PET-MAD-S 1.6 (machine-learned potential) run on Al₅P₃As₂ (R3m, No. 160) finished: V/N = 21.5 Å3/atom
PBEsol run on MgZnHf₂O₆ (R3, No. 146), (0001) biaxial strain, ε = -2.4% finished: V/N = 11.1 Å3/atom
PBE+U run on BaMnSb₂ (I4/mmm, No. 139) finished: maximum site-projected spin moment = 4.366 Bohr magnetons; vs experiment: ordered moment 3.95 μB (for Mn, at 4 K, by neutron diffraction, on a single crystal)
PET-OMat-S (machine-learned potential) run on B2 ZnTi finished: V/N = 15.6 Å3/atom
rev-vdW-DF2 run on CsBiF₄ (R-3m, No. 166), pressurized to 1.5 GPa (remark: doubtful) finished: electron band mass = 1.26 m₀
GFN1-xTB (tight binding) run on WMo₃S₈ (Pmm2, No. 25), (010) biaxial strain, ε = +1.2% (remark: doubtful: it relaxed to a cell whose proportions differ from the given one's by over 8%) finished: V/N = 17.9 Å3/atom
PBEsol run on HfSnO₄ (Cm, No. 8) finished: average Sn-site bond length (first coordination sphere) = 2.064 angstrom
optB88-vdW run on L12 yttrium trialuminide finished: compression modulus = 72 GPa
PBE run on HfZrO₄ (HZO) (Pmmn, No. 59), (001) biaxial strain, ε = +2.4% finished: V/N = 11.8 Å3/atom
PBE run on Mn₄NiP (Pccm, No. 49) finished: maximum site-projected spin moment = 2.430 Bohr magnetons
PBE run on In2AuCl3 (P-3m1) (remark: doubtful: it includes the strain energy of another functional's geometry) finished: formation energy per atom = -0.46 eV/atom
PET-OMat-S (machine-learned potential) run on CdZn4S4Te (R3m) finished: formation energy per atom = -0.65 eV/atom
PBE run on NiSBr, two-dimensional structure finished: workfunction = 5.26 eV
r2SCAN run on Pt₂Se₃S, two-dimensional structure finished: valence band maximum below the vacuum level = 6.11 eV
SevenNet-0+D3(BJ) (machine-learned potential) run on Mg2CdZn2O5 (R3m), +2% uniaxial strain along [11-20], other dimensions held finished: strain-induced change in total energy = 2.715 meV per atom, uniaxial stress σ (positive in tension) = 3.348 GPa
LDA run on Ga2Ge2Se2S3 (P3m1) finished: formation energy per atom = -0.45 eV/atom
PET-OMAD-S (machine-learned potential) run on wurtzite aluminum phosphide (P6₃mc, No. 186), -2% axial strain in the [1-100] direction finished: strain-induced change in total energy = 2.854 meV per atom, uniaxial stress σ (positive in tension) = -2.243 GPa
HSE06@PBE run on GeS (germanium monosulfide), two-dimensional structure, isotropic in-plane strain of +0.5% finished: valence band maximum below the vacuum level = 5.58 eV
PBE run on SiO₂ (silica) (I4₁/amd, No. 141) finished: static dielectric constant ε_0 = 9.8; vs experiment: SiO2 (amorphous, quartz glass): static permittivity 3.8
r2SCAN run on ZrSiO4 (Cmmm) (remark: doubtful: it includes the strain energy of another functional's geometry) finished: formation energy per atom = -3.05 eV/atom; vs experiment: ZrSiO4 (phase not stated): formation enthalpy -2023.8 kJ/mol (298 K)
PBEsol run on L10 FeNi, (001) biaxial strain, ε = +2% finished: magnetic moment per atom = 1.62 μ_B/atom; vs experiment: unstrained Fe0.5Ni0.5 (alloy, Fm-3m): saturation moment per atom 1.56 μB (single crystal, 300 K, disordered, volume magnetization)
PET-OMat-S (machine-learned potential) run on L11 CoPt (R-3m, No. 166) finished: V/N = 13.6 Å3/atom; vs experiment: CoPt (P4/mmm): volume 13.34 Å³/atom (diffraction)
PET-OMat-S (machine-learned potential) run on WReS₂Se₂ (P-6m2, No. 187) (remark: doubtful: it includes the strain energy of another functional's geometry) finished: formation energy per atom = -0.39 eV/atom
PBEsol run on KEuHfWO₆ (F-43m, No. 216), pressurized to 1.5 GPa finished: magnetic moment per atom = 0.69 μ_B/atom